C3H10Cl2N2O4 (P-1): theory against experiment

### Volume
| source | value | notes |
|---|---|---|
| experiment | 9.76 Å³/atom | 100 K, diffraction |
| r²SCAN+rVV10 | 9.4 Å³/atom | calculated |
| rVV10 | 9.59 Å³/atom | calculated |
| HSE06+D3(BJ) | 9.764 Å³/atom | calculated |
| MACE-MPA-0+D3(BJ) (machine-learned potential) | 10.35 Å³/atom | calculated |